Simulation summary

| Crystal | Space group | Case | Method | Remark | Result | experiment |
|---|---|---|---|---|---|---|
| monoclinic PdLu8Na7S16 | Cm, monoclinic | - | r2SCAN meta-GGA | - | volume 21.6 Å³/atom | - |
| SiO2: α-quartz with 1 B and 2 N added, and 1 O and 1 Si removed, structure 176fb2 | - | - | Our DFT code (PBEsol) | - | energy from the start -1.67 eV | - |
| K2BaSnTe4 | I-42m | - | HSE06 hybrid DFT | - | calculated band gap 1.56 eV | - |
| orthorhombic Ni2Mg2Pu | Pmmn, orthorhombic | - | r2SCAN meta-GGA | - | density 7.31 g/cm³; energy above competing phases 99 meV/atom; cohesive energy 3.28 eV/atom; states at Fermi level 0.76 per eV per atom | - |
| Si: silicon with 3 P added and 4 Si removed, in charge state +1, structure 4ed56d | - | - | r2SCAN meta-GGA | - | energy from the start -1.98 eV | - |
| tetragonal ReNbO6 | P4, tetragonal | - | HSE06 hybrid DFT | - | calculated band gap 2.11 eV | - |
| tetragonal CdPd2La2 | P4/mbm, tetragonal | - | r2SCAN meta-GGA | - | volume 24.7 Å³/atom | - |
| rhombohedral SrTl2XeS2 (0001) surface | R-3m, rhombohedral | - | r²SCAN+rVV10 | - | semilocal ionisation energy 4.63 eV; semilocal electron affinity 2.25 eV | - |
| trigonal Mg2PbI6 (0001) surface | P-3m1, trigonal | - | r²SCAN+rVV10 | - | ionization energy 6.14 eV | - |
| rhombohedral BaPdB2O6 | R-3, rhombohedral | - | r²SCAN+rVV10 | - | volume 12.3 Å³/atom | - |
| Zr2TaNb | Immm | - | r²SCAN+rVV10 | - | formation energy 0.17 eV/atom | - |
| LiTcO2F4 | P-421m | - | HSE06+D3 | - | calculated least direct gap 4.45 eV; density 3.65 g/cm³; energy above competing phases 43 meV/atom | - |
| CuAu-I Ga0.5Al0.5As (1 0 0) surface | - | - | r²SCAN+rVV10 | - | semilocal ionisation energy 5.37 eV; semilocal electron affinity 3.82 eV | - |
| MoS2:As ([As] = 10^18.35 cm⁻³, growth temperature 1000 °C, anion share 1) | - | - | HSE06 defect energies with mass action | - | log10 of the holes per cm³ 17.43; supersaturation 0.796 eV | - |
| cubic Ag2LuLa | Fm-3m, cubic | - | r2SCAN meta-GGA | - | volume 25.1 Å³/atom | - |
| monoclinic Pb2Sr3Tl2F12 | C2/m, monoclinic | element: F, temperature: 800, vacancies: 0 | PET-MAD corrected by r²SCAN, by classical dynamics | the mean slope of a curved Arrhenius plot | activation energy of F's diffusion in the perfect crystal, in dynamics under a potential corrected by DFT 0.60 eV | - |
| rhombohedral TaAgO3 | R-3c, rhombohedral | - | r2SCAN meta-GGA | - | volume 12.1 Å³/atom | TaAgO3 (R3c): volume 12.10 Å³/atom (diffraction) |
| tetragonal Be2Ir2Ce | I4/mmm, tetragonal | - | r2SCAN meta-GGA | - | density 11.60 g/cm³; cohesive energy 5.73 eV/atom; states at Fermi level 0.55 per eV per atom | - |
| trigonal ordered Mg0.25Cd0.75Cl2 | P-3m1, trigonal | - | r²SCAN+U, scaled to measurement | - | energy of Mn²⁺'s emission from r2SCAN+U 1.88 eV | - |
| trigonal Hf11GaN12 | P3m1, trigonal | - | r2SCAN meta-GGA | - | formation energy -1.77 eV/atom | - |
| LaAsSe | P4/nmm | - | r²SCAN+rVV10 | - | formation energy -1.76 eV/atom | - |
| β-PbO | Pbcm | (100) surface | HSE06, with the vacuum from r²SCAN+rVV10 | - | ionisation energy by HSE06 5.19 eV; electron affinity by HSE06 at the most stable face 2.25 eV | - |
| La3SbSe3 | Cc | - | r²SCAN+rVV10 | - | volume 28.1 Å³/atom | - |
| Sr in 20 nm of Ga22In14N36 | - | - | VASP (PBE+U) | - | level above the valence edge 0.7606 eV; barrier to electron capture 0.313 eV; log10 of the SRH lifetime -6.02 s; log10 of the internal quantum efficiency at 10 A/cm² 1.91 % | - |
| hole carrier in rutile-phase GeO2 with applied lattice strains of +3% and +3% | - | - | VASP (tuned hybrid, single points) | - | self-trapping energy 0.148 eV; hopping barrier 0.313 eV; optical depth 1.68 eV | - |
| tetragonal InPtThGe2 (1 1 0) surface | I4mm, tetragonal | - | r²SCAN+rVV10 | - | work function 4.29 eV | - |
| ScRhV2O8 | C2/m | - | r2SCAN meta-GGA | - | formation energy -2.49 eV/atom | - |
| orthorhombic PbAuCa (0 1 0) surface | Pmmn, orthorhombic | - | r2SCAN meta-GGA | - | surface energy 0.69 J/m2 | - |
| Zr3Si5 on Si, doped to 3 × 10²⁰ cm⁻³ | - | - | Our DFT code (LDA) | - | work of separation 2.66 J/m²; Fermi level's depth in the slab's own bands 0.11 eV; log10 of the n-type contact resistivity -9.46 Ω cm²; log10 of the p-type contact resistivity -8.39 Ω cm² | - |
| triclinic NiBeF6 | P-1, triclinic | - | r²SCAN+rVV10 | - | calculated band gap 0.47 eV | - |
| monoclinic Y2TeS2 | C2/c, monoclinic | - | r²SCAN+rVV10 | - | volume 28.1 Å³/atom | - |
| rhombohedral Pd2TlS3 | R-3m, rhombohedral | - | r²SCAN+rVV10 | - | calculated least direct gap 1.03 eV | - |